1. BaCd2P2 (space group No. 164), on the lattice of BaCd2As2: HSE06 calculated VBM–CBM gap 1.08 eV; vs observed: unstrained BaCd2P2 (P-3m1): band gap = 1.46 eV (powder, photoluminescence)
2. Tl2BC2 (space group No. 139): PET-MAD-S 1.6 (machine-learned potential) softest optical mode frequency at q = 0 (negative if unstable) 44.01 cm⁻¹